DFT results

* Ba2ScNbO6 (C2/m), on the lattice of Sr2ScNbO6: DFT-r2SCAN total (electronic + ionic) dielectric constant 32.2; vs observed: unstrained Ba2ScNbO6 (phase not stated): static permittivity 35.7 (ceramic, microwave)
* Ca2HfSnO6 (C2/m): DFT (LDA) formation enthalpy -3.25 eV per atom
* LiSrSb (P63/mmc): DD-RSH-CAM calculated min. direct gap 1.770 eV, 50th-percentile optical transition energy 3.640 eV
* Cs3CuF6 (P-1), at 2 GPa: DFT-PBEsol magnetic moment per atom 0.20 μB per atom
* WSeCl4 (P-1): r2SCAN+D3(BJ)-ATM average volume per atom 27.0 Å^3/atom
* ordered Hf0.5Ti0.5Se2 (P2/m): r2SCAN+D3(BJ) average volume per atom 23.6 Å^3/atom
* AgAlSnSe4 (I-4): DFT-r2SCAN (remark: without LO-TO splitting) ω_max(Γ) 363 cm-1
* Ca2V2O7 (calcium pyrovanadate) (P-1), +3% uniaxial strain along [010], other dimensions held: DFT-HSE06 calculated min. direct gap 4.537 eV; vs observed: unstrained Ca2V2O7 (P-1): band gap 2.67 eV (powder, UV-visible absorption edge)
* BaCa2Se2S (Imm2): DFT-r2SCAN calculated VBM–CBM gap 2.49 eV
* Mo3Rh2Pt (P3m1): DFT-PBEsol average volume per atom 14.7 Å^3/atom
* FeB2O4 (C2/c): PBEsol+SOC (remark: not the ground state) calculated VBM–CBM gap 0.00 eV
* La2GaSi3 (Pmm2): DFT-PBEsol room-temperature resistivity 35.1 μΩ-cm
* PdSiTe (F-43m): DFT-PBEsol c44 9.94 GPa, direction-averaged Drude plasma frequency 2.338 eV, mean ρ0 × λ over crystal directions 46.33 10⁻¹⁶ Ω m², polycrystalline Poisson's ratio ν (Hill average) 0.431, polycrystalline longitudinal elastic wave velocity vl 4.165 km s⁻¹, vt (polycrystal) 1.452 km s⁻¹
* Mo2Si3C5 (R3m): DFT-PBEsol bulk modulus K 229 GPa
* Be3HgZn2Te6 (P3m1): DFT-PBEsol Debye temperature from elastic wave velocities 236.5 K
* ZrMoV4 (F-43m): PET-OMat-S (machine-learned potential) (remark: without LO-TO splitting) ω_max(Γ) 333 cm-1
* ordered Ga0.75Al0.25As0.25P0.75 (Pmm2): mBEEF average volume per atom 20.9 Å^3/atom
* Ba3S2Te (P-3m1): DFT-PBEsol CBM effective mass 0.40 mₑ
* In3Te4 (R-3m), -0.5% biaxial strain in the (0001) plane: rVV10 cell parameter a 4.363 Å, c 41.10 Å, ρ_calc 6.283 g/cc, average nearest-neighbor distance 3.002 Å, shortest Te–neighbor distance in the first coordination shell 2.933 Å, longest Te–neighbour distance in the first coordination sphere 3.277 Å; vs observed: unstrained In3Te4 (hR7, R-3m): a = 4.27, c = 40.9 Å
* BaSi2 (barium disilicide) (P63mc): DFT-r2SCAN cell parameter a 4.029 Å, c 11.38 Å, ρ_calc 4.017 g/cc, average nearest-neighbor distance 2.726 Å; vs observed: BaSi2 (orthorhombic BaSi2 type, Pnma): density 3.68 g/cm³
* SrRhGe3 (I4mm): AM05 N(E) within ~0.2 eV of EF 0.347 states/eV per atom
* Zn3Ga2Se6 (R3), -1% uniaxial strain along [0001]: DFT-r2SCAN strain energy 0.748 meV atom⁻¹, uniaxial stress (tension positive) -1.004 GPa
* KCdYF6 (P312): PET-MAD-S 1.6 (machine-learned potential) modulus of rigidity (Hill average) 10.90 GPa, Young's modulus (Voigt–Reuss–Hill average) 28.91 GPa, c11 68.12 GPa, c12 43.25 GPa, c13 22.07 GPa, c33 18.92 GPa
* Cd3Hg2ZnS6 (P3m1): DFT-PBEsol (remark: without LO-TO splitting) ω_max(Γ) 319 cm-1